Simulation summary

PBEsol+DMFT at 600 K gives Mn2O3 in No. 204 (double counting: following, kelvin: 600) a magnetic ions' share of the states at the poorer edge of the gap by DMFT, taken as 0 if there is no gap or a wide band sets it of 0.0 % and a mean lasting moment of the Mn atoms by DMFT of 3.9 μB. HSE06 gives FISr in No. 129 a computed least direct gap of 5.46 eV, a computed band gap with spin-orbit coupling of 5.11 eV, a density of 4.43 g/cm³ and an energy above competing phases of -26 meV/atom. HSE06 predicts that CsHf2Se6 in No. 71 has a computed band gap of 0.00 eV. HSE06 predicts that Ba2GaO3Cl in P4/nmm has a computed band gap of 3.49 eV. PBE gives BaI2O6 in No. 15 (non-spin-polarized) a density of 4.55 g/cm³ and a cohesive energy of 3.63 eV/atom. Measurements on BaI2O6 (C2/c) find a density of 5.23 g/cm³ (293 K). crystal optics for second-harmonic generation (r2SCAN's bands, shifted to HSE06's gap) gives BBe2F2KO3 in No. 155 (wavelength: 1064) a birefringence at 1064 nm of 0.073 and a shortest phase-matched harmonic of 161 nm. When it is measured, the size of the birefringence is 0.0848 (single crystal, at 546 nm). r2SCAN gives hexagonal La2O2S in No. 164 a volume of 19.9 Å³ per atom. Experimentally, it has a volume of 19.70 Å³/atom (diffraction). r2SCAN+rVV10 predicts that BaY2S4 in C2/m has a net magnetic moment of 0.00 μB per atom. PBE predicts that Sr6NiGaSn in Immm has a density of 3.93 g/cm³, an energy above competing phases of 72 meV/atom, a cohesive energy of 2.51 eV/atom and a states at Fermi level of 0.62 per eV per atom. r2SCAN predicts that Ca2HgIr2 in No. 71 has a formation energy of -0.42 eV per atom. PBE gives Te5Zr in No. 63 a density of 5.41 g/cm³, an energy above competing phases of -43 meV/atom, a cohesive energy of 3.56 eV/atom and a states at Fermi level of 0.031 per eV per atom. As measured, it has a density of 6.102 g/cm³ (X-ray lattice constants). HSE06 gives HgTe2Tl2 in No. 55 a computed least direct gap of 0.81 eV. r2SCAN predicts that CrMo3N5Na in No. 160 has a formation energy of -0.63 eV per atom. PBEsol gives AuPr2Sb4 in No. 115 a density of 8.38 g/cm³ and a states at Fermi level of 0.41 per eV per atom. r2SCAN predicts that Ru8B7P in C2 has a volume of 10.5 Å³ per atom. r2SCAN predicts that B4ReVW2 in No. 25 has a shear modulus of 200 GPa and a Young's modulus of 504 GPa.